Calculations on a (010)-oriented Ni2Pt surface (space group P21/m) (5.3 Å thick film) with PBE yield a specific surface energy of 2.09 J/m^2. Calculations on a (111)-oriented fluorite-type SrCl2 surface (space group Fm-3m) (4.0 Å thick film) with PBE yield an ionization potential of 7.24 eV. Calculations on SbNi2AlO6 (space group R3) with PBE yield a cell parameter a of 5.097 Å and a unit-cell edge length c of 13.66 Å. Calculations on In2SeS (space group R3m) with PBE+D3(BJ) yield a theoretical direct gap E_g,dir of 0.553 eV. With PBEsol, we obtain for a (11-20)-oriented ZnCdSe2 surface (space group P3m1) (4.2 Å thick film) a theoretical direct gap E_g,dir of 2.332 eV. Experiment gives bulk ZnCdSe2 (alloy, F-43m) a band gap of 2.1 eV (experimental value quoted from Adachi's 2009 compilation). Calculations on a (11-20)-oriented AlInN2 surface (space group P3m1) (8.3 Å thick film) with revPBE+D3(BJ) yield an ionization potential of 5.19 eV. Calculations on a (110) surface slab of WSi2 (around 9 angstroms thick, outermost tungsten swapped out for molybdenum) with PBEsol yield a near-Fermi-level density of states (DOS, window half-width ≈ 0.2 eV) of 0.469 states/eV per atom. Calculations on Sb at the Ge position (SbGe) in LiGe2N3 (space group Cmc21) (sublattice concentration 1/12) with LDA yield a net spin magnetic moment per cell of 0.925 μ_B and a largest local spin magnetic moment μ_spin of 0.191 μ_B. With r2SCAN, we obtain for the neutral Mn vacancy (VMn) in NiFeMn (space group I4mm) (54-site supercell) (remark: doubtful) a net spin magnetic moment per cell of 4.293 μ_B. Calculations on the (100) surface of SnSiO4 (space group P-421m) (9.1 Å film) with PBE yield an EA of 5.55 eV. With PBEsol, we obtain for the neutral Cr vacancy (VCr) in Cr4AlCuS8 (space group I-4m2) (28-atom supercell, elemental reference states) (remark: doubtful: it includes the strain energy of another functional's geometry) a defect formation enthalpy ΔH_f of 3.02 eV. Calculations on Mo3VN4 (space group P-3m1) with r2SCAN yield a near-Fermi-level density of states (DOS, window half-width ≈ 0.4 eV) of 0.417 states/eV per atom. Calculations on the neutral O vacancy (VO) (site 1 of 4) in Sn2GeSiO8 (space group C2) (24-site supercell) with HSE06@PBE yield a theoretical widest band gap in the vicinity of the Fermi level of 4.114 eV and a theoretical E_LUMO − E_HOMO of 4.114 eV. With PBE+D3(BJ), we obtain for a free-standing 2D crystal of Ga2In4Se5S (space group Cm) (1-layer slab) (remark: doubtful) an ionization potential of 5.94 eV. With r2SCAN, we obtain for the (110) surface of Si2N2O (space group Cmc21) (4.7 Å film) an ionization potential of 7.00 eV. Calculations on a sheet of Hf3S5Se (space group R3) (1 layer) with LDA yield a conduction-band effective mass of 0.40 m_e. With PBEsol, we obtain for demicheleite-(I) (BiSI) a formation energy from the elements of -0.53 eV per atom. As measured, it has a formation enthalpy of -121.7 kJ/mol (powder, 298 K, EMF of concentration cells). Calculations on Ta2HfC3 (space group P-3m1) with PBE yield a cell parameter a of 3.205 Å, a unit-cell edge length c of 7.847 Å, a crystallographic density D_x of 13.71 g/cm3, a nearest-neighbor distance averaged over all atoms of 2.257 Å and a shortest nearest-neighbor distance of 2.246 Å. Calculations on AlIn2Sb3 (space group P3m1) with HSE06@PBE yield a theoretical widest band gap in the vicinity of the Fermi level of 1.052 eV and a theoretical E_LUMO − E_HOMO of 1.052 eV. Calculations on Mo2Ta2CN (space group I-4m2) with SevenNet-l3i5 (machine-learned potential) yield an average volume per atom of 13.1 Å³/atom. Calculations on a (100)-oriented Ru2PSb surface (space group Pmn21) (6.3 Å thick film) with r2SCAN (remark: doubtful: it includes the strain energy of another functional's geometry) yield a specific surface energy of 1.24 J/m^2. Calculations on a neutral Cd vacancy in CdAlInTe4 (space group I-4) (35-atom cell) with r2SCAN yield a mean radial displacement of the defect's first coordination shell (positive outward) of -0.270 Å and a largest displacement magnitude among host-lattice atoms of 0.297 Å. With PBEsol, we obtain for In2GaPAs2 (space group Cm) a cell parameter a of 13.74 Å, a lattice parameter b of 4.146 Å, a unit-cell edge length c of 5.885 Å, a crystallographic density D_x of 5.258 g/cm3, a nearest-neighbor distance averaged over all atoms of 2.456 Å and a mean nearest-neighbour (NN) distance of gallium for a coordination number of 4 of 2.442 Å. With PBE, we obtain for the neutral Se vacancy (VSe) (next to 1 Cu and 3 In) in InCuSe2 (space group P3m1) (36-atom supercell, elemental reference states) a defect formation enthalpy ΔH_f of 1.60 eV. With PET-OMat-S (machine-learned potential), we obtain for Al substituting for In in YSc2In2N5 (space group R-3m) (1 in 6) a substitution energy E_sub of -2.15 eV. Calculations on SrCa3Al6O13 (space group R3m) with PBEsol yield a crystallographic density D_x of 2.760 g/cm3, a nearest-neighbor distance averaged over all atoms of 1.875 Å, a cell parameter a of 12.47 Å, a unit-cell edge length c of 7.739 Å, a mean nearest-neighbour (NN) distance of calcium for a coordination number of 4 of 2.275 Å and a mean nearest-neighbour (NN) distance of strontium for a coordination number of 4 of 2.397 Å. With PBE, we obtain for the (001) surface of ZnSnO3 (space group C2/m) (7.7 Å film) a theoretical bandgap energy of 1.66 eV. As measured, ZnSnO3 (phase not stated) has a band gap of 3.5 eV (1e+20 carriers per cm³). With HSEsol, we obtain for a Zn substitutional on B in BaInBO3F2 (space group P-62c, #190) (1-in-6 replacement) a theoretical widest band gap in the vicinity of the Fermi level of 3.927 eV, a theoretical E_LUMO − E_HOMO of 0.000 eV, a net spin magnetic moment per cell of 1 μ_B and a largest local spin magnetic moment μ_spin of 0.213 μ_B. Calculations on a (110)-oriented MoWGe2Si2 surface (space group P4mm) (9.3 Å thick film) with LDA (remark: doubtful: it includes the strain energy of another functional's geometry) yield a specific surface energy of 2.27 J/m^2. With PBEsol, we obtain for MoW (space group Cmmm) a near-Fermi-level density of states (DOS, window half-width ≈ 0.2 eV) of 0.539 states/eV per atom and a Fermi velocity averaged over the Fermi surface of 7.775 10⁵ m/s. Calculations on TiZrPb2O6 (space group Pmm2) with r²SCAN+rVV10 yield a theoretical bandgap energy of 2.73 eV. Calculations on a neutral O interstitial in ScBAs2 (space group Cm) (36-atom cell, from the pure elements) with PBE yield a defect formation enthalpy ΔH_f of -2.70 eV.